1. trigonal VMoP$_2$ (P$\bar{3}$m1): HSE06 atomic volume 13 Å^3/atom
2. Pd5PtSn2 (I4/mmm): r²SCAN atomic volume 16 Å^3/atom
3. triclinic BaAl$_2$SiSe$_6$ (P1): MACE-MPA-0 (machine-learned potential) atomic volume 28 Å^3/atom
4. orthorhombic Rb$_2$Cu$_2$HfS$_4$ (C222), under uniaxial strain of -1.5% in the [001] direction: HSEsol atomic volume 24 Å^3/atom
5. hexagonal V$_2$ZnN (P6$_3$/mmc): AM05 atomic volume 11 Å^3/atom
6. tetragonal Zn$_2$SnPbSb$_4$ (I$\bar{4}$), at a pressure of 6 GPa: PET-OMat-S (machine-learned potential) atomic volume 30 Å^3/atom
7. cubic AuCaBi: r²SCAN+D3(BJ)-ATM atomic volume 27 Å^3/atom; vs observed: volume 26.80 Å³/atom (diffraction)
8. monoclinic ordered CuTa$_{0.5}$Nb$_{0.5}$O$_3$ (C2/m): PBEsol atomic volume 14 Å^3/atom
9. cubic LiScPtSn (F$\bar{4}$3m): PET-OMAD-S (machine-learned potential) atomic volume 17 Å^3/atom
10. orthorhombic ordered W$_{0.5}$Mo$_{0.5}$C (Pmm2): PBEsol atomic volume 10 Å^3/atom
11. rhombohedral ordered Sn$_{0.25}$Ge$_{0.75}$ (R3m), +1% (0001) biaxial strain: PET-OMAD-S (machine-learned potential) atomic volume 26 Å^3/atom
12. triclinic Ag$_2$GaBSSe$_3$ (P1), +2% (001) biaxial strain: MACE-MPA-0 (machine-learned potential) atomic volume 22 Å^3/atom